In the lab, NiSb (P63/mmc) shows a volume of 17.22 Å³/atom (diffraction). We ran MACE-MPA-0 (machine-learned potential) on breithauptite (NiSb) (P63/mmc) and found that its mean atomic volume is 18 A^3/atom.